compound, symmetry, case, lab value, method, remark, result
CuGaSeTe, "Cc, No. 9", -, -, DFT-PBEsol, doubtful: the gap is so narrow that the bands may be inverted, me* 0.03 m0
CoTa2O6, "C2/m, No. 12", -, -, DFT-PBEsol, -, formation enthalpy -2.30 eV/atom
ordered In1.5Ga0.5O3, "R3, No. 146", -, -, PBE0+D3(BJ)-ATM, -, theoretical width of the largest electronic gap close to EF 3.380 eV; theoretical energy gap between occupied and unoccupied states 3.380 eV
vacancy-ordered double perovskite Rb2TiCl6, "Fm-3m, No. 225", -, -, DFT (LDA), -, theoretical band gap 1.95 eV
HfZrSiGeO8, "I-4, No. 82", -, -, DFT-PBE, -, energy relative to the composition-weighted average of HfZrGe2O8 and HfZrSi2O8 in their I-4 forms 4.965 meV per atom
PtPdSi, "I-4m2, No. 119", -, -, MACE-MPA-0 (machine-learned potential), doubtful, "speed of sound (longitudinal, polycrystalline) 4.442 km/s; transverse elastic wave velocity in the polycrystal 2.045 km/s; ΘD (elastic) 274.4 K"
CdGeAs2, -, "(110) film, about 8 Å thick (on the ordered crystal's own axes), with N for the outermost As", -, DFT-PBEsol, -, average nearest-neighbour interatomic distance 2.211 Å; thickness t measured between outermost atomic centres 6.346 Å; shortest interatomic distance between a substituted site and the remainder of the film 1.761 Å
cubic double perovskite Ba2YNbO6(1 1 0) surface, -, 9.0 Å film, -, DFT-PBEsol, -, VBM depth below vacuum 5.35 eV
Au3CuSn4, C2/m, "(100) surface, 5.4 Å film", -, PBE+D3, doubtful: it includes the strain energy of another functional's geometry, specific surface energy 1.17 J m-2
AuIn2, -, "(111) film, about 11 Å thick", -, DFT-PBEsol, -, WF 4.16 eV
NiFe, "R-3m, No. 166", -, "Fe0.5Ni0.5 (alloy, Fm-3m): saturation moment per atom = 1.65 μB (magnetisation)", DFT-PBEsol, -, net magnetic moment μ 1.57 μB per atom
CuAlSnO4, "Imma, No. 74", "neutral tin on the aluminum site (Sn(Al)), 28-atom cell", -, DFT-PBE, -, cell spin magnetic moment 0.277 Bohr magnetons; highest spin magnetic moment among all atomic sites 0.104 Bohr magnetons
Hf2CSn MAX phase, P63/mmc, "neutral Sn vacancy, 32-atom cell", -, DFT-r2SCAN, -, average outward displacement of the defect's nearest neighbors -0.016 Å; max. displacement of host atoms 0.063 Å
YGaO3, "R-3c, No. 167", -, -, DFT-PBEsol, -, "orientationally averaged electronic relative permittivity εr,∞ 4.638; orientationally averaged refractive index in the long-wavelength limit 2.154; birefringence (ne − no) -0.079"
CdCl2-type CoCl2, "R-3m, No. 166", "sheet, 5 layers", -, HSE03, -, highest spin magnetic moment among all atomic sites 2.686 Bohr magnetons
LuVS4, "I4_1/amd, No. 141", "vanadium-site hafnium (Hf(V)), 1 in 6", -, DFT-r2SCAN, -, theoretical width of the largest electronic gap close to EF 0.937 eV; theoretical energy gap between occupied and unoccupied states 0.000 eV
WMo2(0 0 1) surface, "Fmmm, No. 69", 13.3 Å film, -, DFT-PBEsol, -, WF 4.66 eV
B2AsSb, R3m, "(11-20) surface, 7.1 Å film", -, DFT-PBE, -, VBM depth below vacuum 4.96 eV
NiAl6, R-3m, "(11-20) surface, 4.2 Å film", -, DFT-r2SCAN, -, WF 4.36 eV
CdI2-type HfS2, -, "sheet, 2 layers", -, PBE+D3(BJ), -, cleavage energy 0.42 J m-2
ordered Hf0.5Ti0.5C, "R-3m, No. 166", "neutral hydrogen in an interstitial position (H(i)), 28-atom cell", -, DFT-PBE, -, max. displacement of host atoms 0.105 Å
ordered Sn0.375Ge0.625, "P-43m, No. 215", -, -, DFT-PBE, -, density of states N(E) averaged over approximately EF ± 0.4 eV 0.088 states/eV per atom; modulus of rigidity (Hill average) 30.61 GPa; E_Hill 75.70 GPa; enthalpy of mixing ΔH_mix with respect to pure Fd-3m tin and Fd-3m germanium 40.16 meV per atom; Poisson's ratio νH in the Hill approximation 0.236; Vickers hardness predicted by an empirical model 4.623 GPa
wurtzite ZnSe(10-10) surface, "P6_3mc, No. 186", 10.5 Å film, "ZnSe (cubic, F-43m): electron affinity = 4.09 eV", DFT-PBE, -, electron affinity 4.06 eV
BaGaBO3H2, "P6_3/m, No. 176", "boron-site germanium (Ge(B)), 16.7% Ge", -, DFT-PBEsol, -, mean dopant-site bond length (CN = 3) 1.802 Å; change in average atomic volume 3.882 %